At the GGA-PBEsol level, hexagonal CuCeSi (No. 194) shows a cell length a of 4.087 Å, a c of 7.906 Å, a volumetric mass density of 6.730 g/cm³, a mean nearest-neighbour (NN) spacing of 2.599 Å and an average bond length from Ce to its 12 closest atoms of 3.078 Å. Experiment gives it a = 4.219, c = 7.955 Å (diffraction).
At the r2SCAN meta-GGA level, tetragonal RuWTa4 (No. 123) shows a cell length a of 3.206 Å, a c of 9.845 Å, a volumetric mass density of 16.55 g/cm³, a mean nearest-neighbour (NN) spacing of 2.771 Å and an average bond length from Ta to its 14 closest atoms of 2.989 Å.
According to HSE06 hybrid DFT, cubic RuFeSr2O6 (No. 225) has a cell length a of 7.838 Å, a volumetric mass density of 5.905 g/cm³, a mean nearest-neighbour (NN) spacing of 2.105 Å and an average bond length from Sr to its 12 closest atoms of 2.771 Å.
At the GGA-PBEsol level, cubic ZnCo2Fe (No. 225) shows a cell length a of 5.608 Å, a volumetric mass density of 9.005 g/cm³, a mean nearest-neighbour (NN) spacing of 2.428 Å and an average bond length from Zn to its 8 closest atoms of 2.428 Å.
According to r2SCAN meta-GGA, rhombohedral Ag2AuPt (No. 160) has a cell length a of 2.836 Å, a c of 28.72 Å, a volumetric mass density of 15.13 g/cm³, a mean nearest-neighbour (NN) spacing of 2.836 Å and an average bond length from Pt to its 12 closest atoms of 2.860 Å.
According to r2SCAN meta-GGA, HfZr2Rh3 (Immm) has a cell length a of 3.252 Å, a lattice parameter b of 4.372 Å, a c of 15.06 Å, a volumetric mass density of 10.39 g/cm³, a mean nearest-neighbour (NN) spacing of 2.718 Å and an average bond length from Rh to its 11 closest atoms of 2.914 Å.
According to r2SCAN meta-GGA, orthorhombic CdLaCsS3 (No. 63) has a cell length a of 4.330 Å, a lattice parameter b of 15.48 Å, a c of 11.27 Å, a volumetric mass density of 4.226 g/cm³, a mean nearest-neighbour (NN) spacing of 2.767 Å and an average bond length from La to its 6 closest atoms of 2.920 Å.
At the r2SCAN meta-GGA level, monoclinic SnCdPb2Se4 (No. 10) shows a cell length a of 7.348 Å, a lattice parameter b of 4.248 Å, a c of 7.395 Å, a volumetric mass density of 7.334 g/cm³, a mean nearest-neighbour (NN) spacing of 2.960 Å and a lattice angle β of the conventional cell of 109.5 degrees.
At the HSE06 hybrid DFT level, LN-type zinc metastannate shows a cell length a of 5.274 Å, a c of 14.04 Å, a volumetric mass density of 6.837 g/cm³, a mean nearest-neighbour (NN) spacing of 2.012 Å and an average bond length from Sn to its 6 closest atoms of 2.069 Å. When it is measured, a = 5.262, c = 14.003 Å (powder).
At the HSE06 hybrid DFT level, tetragonal Ba4SbBiO (No. 107) shows a cell length a of 5.251 Å, a c of 18.84 Å, a volumetric mass density of 5.727 g/cm³, a mean nearest-neighbour (NN) spacing of 3.025 Å and an average distance between each Ba atom and its closest neighbour of 2.844 Å.
At the r2SCAN+rVV10 level, a two-dimensional (2D) nanosheet of ZnSnS2 (double layer, interlayer rotation 180°, S–S eclipsed across the interface) shows a cell length a of 3.793 Å, a mean nearest-neighbour (NN) spacing of 2.427 Å, a distance between the outermost atomic planes of 12.46 Å and a distance between the centres of the two layers of 7.878 Å.
According to r2SCAN meta-GGA, MgSiO3 post-perovskite (Cmcm) has a cell length a of 2.684 Å, a lattice parameter b of 9.080 Å, a c of 6.650 Å, a volumetric mass density of 4.114 g/cm³, a mean nearest-neighbour (NN) spacing of 1.843 Å and an average bond length from Si to its 6 closest atoms of 1.800 Å. In experiments on MgSiO3 (phase not stated), the density is 3.18 g/cm³ (given as specific gravity).